Calculated properties

Crystal  Symmetry  Method  Remark  Result  observed
ordered Mg0.5Cd0.5Fe2O4  No. 216  r2SCAN+U  -  highest magnetic moment on any atom 4.01 Bohr magnetons; saturation magnetisation μ_0M_s 0.00 T; energy gain of the FM state over the most stable alternative spin configuration -19 meV per magnetic atom  -
Cr1 F6 K1 Mg1  No. 160  r2SCAN+U  -  highest magnetic moment on any atom 2.41 Bohr magnetons; saturation magnetisation μ_0M_s 0.00 T; energy gain of the FM state over the most stable alternative spin configuration -20 meV per magnetic atom  -
K1 O5 V3  No. 1  r2SCAN+U  -  highest magnetic moment on any atom 1.46 Bohr magnetons; saturation magnetisation μ_0M_s 0.00 T; energy gain of the FM state over the most stable alternative spin configuration -44.9 meV per magnetic atom  -
LiMnSi2O6  Cmce  r2SCAN+U  -  highest magnetic moment on any atom 3.25 Bohr magnetons; saturation magnetisation μ_0M_s 0.00 T; energy gain of the FM state over the most stable alternative spin configuration -3 meV per magnetic atom  -
As1 Mn2 Na1 Te1  No. 99  r²SCAN  -  highest magnetic moment on any atom 4.01 Bohr magnetons; saturation magnetisation μ_0M_s 0.00 T; energy gain of the FM state over the most stable alternative spin configuration -420 meV per magnetic atom  -
Fe1 Ga2 S4  No. 121  r2SCAN+rVV10  -  highest magnetic moment on any atom 3.24 Bohr magnetons; saturation magnetisation μ_0M_s 0.00 T; energy gain of the FM state over the most stable alternative spin configuration -17 meV per magnetic atom  -
Cu1 O4 W1  No. 2  GGA-PBE  -  highest magnetic moment on any atom 0.56 Bohr magnetons; saturation magnetisation μ_0M_s 0.00 T; energy gain of the FM state over the most stable alternative spin configuration -40 meV per magnetic atom  ordered moment 0.67 μB (for Cu)
Fe1 Mn1 O6 Sm2  No. 14  r²SCAN  4f moments left out; the magnetic order is undecided  highest magnetic moment on any atom 3.76 Bohr magnetons; saturation magnetisation μ_0M_s 0.00 T; energy gain of the FM state over the most stable alternative spin configuration -121 meV per magnetic atom  -
Al1 Cu1 Fe2  No. 139  GGA-PBE  -  highest magnetic moment on any atom 2.34 Bohr magnetons; saturation magnetisation μ_0M_s 1.10 T; absolute value of the spin polarization at EF 19 %; energy gain of the FM state over the most stable alternative spin configuration 70 meV per magnetic atom  Al1 Cu1 Fe2 (F-43m): saturation moment per atom 0.825 μB (polycrystal, 5 K, SQUID magnetometry at 5 T)
Ca1 Ni4 O8  No. 166  r2SCAN+U  -  highest magnetic moment on any atom 1.68 Bohr magnetons; saturation magnetisation μ_0M_s 0.00 T; energy gain of the FM state over the most stable alternative spin configuration -3 meV per magnetic atom  -
Cs4 Eu1 Mg1 Te4  No. 23  GGA-PBE  -  highest magnetic moment on any atom 6.86 Bohr magnetons; saturation magnetisation μ_0M_s 0.16 T; energy gain of the FM state over the most stable alternative spin configuration 0.0 meV per magnetic atom  -
Cs1 F7 Fe2  No. 123  GGA-PBE  -  highest magnetic moment on any atom 3.79 Bohr magnetons; saturation magnetisation μ_0M_s 0.00 T; energy gain of the FM state over the most stable alternative spin configuration -239 meV per magnetic atom  -
calcite-type CrBO3  -  GGA-PBE  -  highest magnetic moment on any atom 2.40 Bohr magnetons; saturation magnetisation μ_0M_s 0.00 T; energy gain of the FM state over the most stable alternative spin configuration -5 meV per magnetic atom  -
Ni2 S6 Sn1 Zr1  No. 146  r²SCAN  -  highest magnetic moment on any atom 1.33 Bohr magnetons; saturation magnetisation μ_0M_s 0.00 T; energy gain of the FM state over the most stable alternative spin configuration -106 meV per magnetic atom  -
Hf1 Mn3 Mo3  No. 187  r2SCAN+rVV10  -  highest magnetic moment on any atom 2.85 Bohr magnetons; saturation magnetisation μ_0M_s 0.00 T; absolute value of the spin polarization at EF 0.0 %; energy gain of the FM state over the most stable alternative spin configuration -124 meV per magnetic atom  -
Fe1 O4 V1  No. 113  PBE+U  -  highest magnetic moment on any atom 3.84 Bohr magnetons; saturation magnetisation μ_0M_s 0.00 T; energy gain of the FM state over the most stable alternative spin configuration -88 meV per magnetic atom  Fe1 O4 V1 (P-1): ordered moment 4.51 μB (for Fe, the largest of three sites, along the ellipse's major axis, at 2 K, by neutron diffraction)
CrGeP2  I-42d  GGA-PBE  -  highest magnetic moment on any atom 2.65 Bohr magnetons; saturation magnetisation μ_0M_s 0.00 T; absolute value of the spin polarization at EF 0.0 %; energy gain of the FM state over the most stable alternative spin configuration -61 meV per magnetic atom  -
Cr2 Fe1 O6  No. 136  r2SCAN+U  -  highest magnetic moment on any atom 3.92 Bohr magnetons; saturation magnetisation μ_0M_s 0.27 T; absolute value of the spin polarization at EF 100 %; energy gain of the FM state over the most stable alternative spin configuration -13.4 meV per magnetic atom  -
Cr1 F2  No. 14  r²SCAN  -  highest magnetic moment on any atom 3.10 Bohr magnetons; saturation magnetisation μ_0M_s 1.19 T; energy gain of the FM state over the most stable alternative spin configuration 1.6 meV per magnetic atom  ordered moment 4 μB (distorted rutile, for Cr)
Li1 Mn1 Ni2 O4  No. 64  r2SCAN+U  -  highest magnetic moment on any atom 3.41 Bohr magnetons; saturation magnetisation μ_0M_s 0.65 T; energy gain of the FM state over the most stable alternative spin configuration -77 meV per magnetic atom  -
Cl6 Ru1 V2  No. 148  r2SCAN+rVV10  -  highest magnetic moment on any atom 2.42 Bohr magnetons; saturation magnetisation μ_0M_s 0.00 T; energy gain of the FM state over the most stable alternative spin configuration -42 meV per magnetic atom  -
Gd2 Na1 S5 Sc1  No. 63  GGA-PBE  -  highest magnetic moment on any atom 6.86 Bohr magnetons; saturation magnetisation μ_0M_s 0.00 T; energy gain of the FM state over the most stable alternative spin configuration -2.8 meV per magnetic atom  -
Ni1 O6 Ta2  No. 71  GGA-PBE  -  highest magnetic moment on any atom 1.50 Bohr magnetons; saturation magnetisation μ_0M_s 0.00 T; energy gain of the FM state over the most stable alternative spin configuration -8 meV per magnetic atom  Ni1 O6 Ta2 (P42/mnm): ordered moment 1.6 μB (for Ni, 1.5 K, neutron powder diffraction)
Sb2 U1  No. 129  r2SCAN+rVV10  -  highest magnetic moment on any atom 2.26 Bohr magnetons; saturation magnetisation μ_0M_s 0.00 T; absolute value of the spin polarization at EF 0.0 %; energy gain of the FM state over the most stable alternative spin configuration -41 meV per magnetic atom  ordered moment 1.88 μB (for U)
RbLiMn2P2  P-3m1  r2SCAN+rVV10  -  highest magnetic moment on any atom 3.82 Bohr magnetons; saturation magnetisation μ_0M_s 0.00 T; energy gain of the FM state over the most stable alternative spin configuration -367 meV per magnetic atom  -
Co1 Mn1 O6 Tc2  No. 146  r2SCAN+U  -  highest magnetic moment on any atom 4.04 Bohr magnetons; saturation magnetisation μ_0M_s 0.21 T; energy gain of the FM state over the most stable alternative spin configuration -166 meV per magnetic atom  -
B1 N1 U1  No. 63  r²SCAN  -  highest magnetic moment on any atom 1.51 Bohr magnetons; saturation magnetisation μ_0M_s 0.00 T; absolute value of the spin polarization at EF 0.0 %; energy gain of the FM state over the most stable alternative spin configuration -46 meV per magnetic atom  -
Ag2 Cr1 Fe1 O4  No. 10  r²SCAN  -  highest magnetic moment on any atom 3.90 Bohr magnetons; saturation magnetisation μ_0M_s 0.24 T; energy gain of the FM state over the most stable alternative spin configuration -38 meV per magnetic atom  -
ordered K1.5Na0.5RuO4  No. 164  r²SCAN  -  highest magnetic moment on any atom 0.78 Bohr magnetons; saturation magnetisation μ_0M_s 0.00 T; energy gain of the FM state over the most stable alternative spin configuration -6 meV per magnetic atom  -
Fe2 Ge2 Mg1  No. 139  GGA-PBE  -  highest magnetic moment on any atom 1.81 Bohr magnetons; saturation magnetisation μ_0M_s 0.53 T; absolute value of the spin polarization at EF 15 %; energy gain of the FM state over the most stable alternative spin configuration 1 meV per magnetic atom  -
Cs1 Cu1 Mn1 S2  No. 119  GGA-PBE  -  highest magnetic moment on any atom 3.72 Bohr magnetons; saturation magnetisation μ_0M_s 0.00 T; energy gain of the FM state over the most stable alternative spin configuration -239 meV per magnetic atom  -
Co2 F6 Pd1  No. 136  r2SCAN+U  -  highest magnetic moment on any atom 2.63 Bohr magnetons; saturation magnetisation μ_0M_s 0.00 T; energy gain of the FM state over the most stable alternative spin configuration -23 meV per magnetic atom  -